Calculated properties

zinc-blende aluminium phosphide, (001)-plane biaxial strain: +1.5%
functional: GGA-PBE
calculated direct band gap: 2.850 eV
expt.: unstrained AlP (cubic, F-43m): smallest direct gap 3.6 eV (4.2 K, at Γ point)

HfMoN (space group P3m1), on the lattice of HfMoC
functional: WC
average DOS within approximately ±0.2 eV of the Fermi level: 0.347 states/eV per atom
mean Fermi speed: 5.581 10⁵ m/s

BaSrZrSnO6 (space group P42/m)
functional: rigid-ion Morse (force field)
remark: doubtful
volume: 14.2 Å³ per atom

SrCaHf2O6 (space group P4mm)
functional: GGA-PBEsol
me*: 0.57 m_e

orthorhombic CN7Ti8 (space group Cmmm), (001)-plane biaxial strain: +3%
functional: r²SCAN
longest C–X distance (X = first-shell neighbor): 2.156 Å
perpendicular strain ε⊥ along the (001) normal: -1.243 %

trigonal SSeSn (space group P3m1), P3m1 atomic arrangement with 40% mixed pairs
functional: rev-vdW-DF2
volume: 24.6 Å³ per atom

monoclinic As4Au4CaSr (space group C2/m)
functional: GGA-PBE
calculated VBM–CBM gap: 0.00 eV

orthorhombic AsCu3S2Se2 (space group Cmm2)
functional: PET-MAD-S 1.6 (machine-learned potential)
softest optical mode frequency at q = 0 (negative if unstable): -51.47 cm⁻¹

orthorhombic AuSn4 (space group Ccce)
functional: LDA
cell parameter a: 6.499 Å
b lattice parameter: 11.67 Å
cell parameter along the c axis: 6.394 Å
density: 9.202 g cm⁻³
mean nearest-neighbor separation: 2.838 Å
expt.: a = 6.547, b = 11.757, c = 6.496 Å (X-ray diffraction, on the paper's own axes); AuSn4 (η, PtSn4 type, Aea2): density 9.2 g/cm³

MgCdZn2O4 (space group Pm), +3% shear strain between [100] and [010]
functional: PBE0@PBE
calculated VBM–CBM gap: 3.05 eV

chalcopyrite lithium gallium telluride
functional: PET-OMat-S+D3(BJ) (machine-learned potential)
volume: 29.0 Å³ per atom

orthorhombic C4SiSn3 (space group Amm2), atomic ordering with Imm2 symmetry
functional: HSE
calculated VBM–CBM gap: 1.62 eV

trigonal AlAsN2 (space group P3m1)
functional: GGA-PBE
remark: doubtful
cell parameter along the c axis: 6.979 Å

MgSiN2 (space group P3m1), at 12 GPa
functional: GGA-PBE
calculated direct band gap: 2.002 eV
expt.: MgSiN2 (Pna21): smallest direct gap 6.35 eV (film, optical transmittance)

trigonal AlCu4Ga3O8 (space group P-3m1)
functional: SevenNet-l3i5 (machine-learned potential)
softest optical mode frequency at q = 0 (negative if unstable): 31.80 cm⁻¹

trigonal HfN3TiV (space group P-3m1), P-3m1 atomic arrangement with 0% mixed pairs
functional: PET-OMat-S (machine-learned potential)
volume: 10.1 Å³ per atom

orthorhombic HfSe8Si2Sn (space group Pmmm)
functional: WC
average DOS within approximately ±0.4 eV of the Fermi level: 0.342 states/eV per atom

Ga2PAs (space group P3m1), +3% biaxial strain in the (0001) plane
functional: GW (G0W0 from PBE)
calculated VBM–CBM gap: 0.90 eV
expt.: unstrained GaP0.5As0.5 (alloy, F-43m): band gap 2.05 eV

tetragonal As2GaIn2N (space group I-4m2)
functional: GGA-PBE
calculated VBM–CBM gap: 0.00 eV

HfTiMoN3 (space group P3m1)
functional: GGA-PBEsol
volume: 10.2 Å³ per atom

Al5P2As2Sb (space group Cm), on the lattice of Ga5P2As2Sb
functional: LAK
calculated VBM–CBM gap: 0.71 eV

orthorhombic As2Ga3Sb (space group F222), atomic ordering with Imm2 symmetry
functional: GGA-PBEsol
cell parameter a: 5.816 Å
b lattice parameter: 5.817 Å
cell parameter along the c axis: 17.44 Å
density: 5.413 g cm⁻³
mean nearest-neighbor separation: 2.499 Å

monoclinic AlAs8Ga4In3 (space group Pm)
functional: PET-OMat-S (machine-learned potential)
bulk modulus: 55 GPa

rhombohedral CGe4Si4Sn (space group R3m)
functional: GFN1-xTB (tight binding)
volume: 21.1 Å³ per atom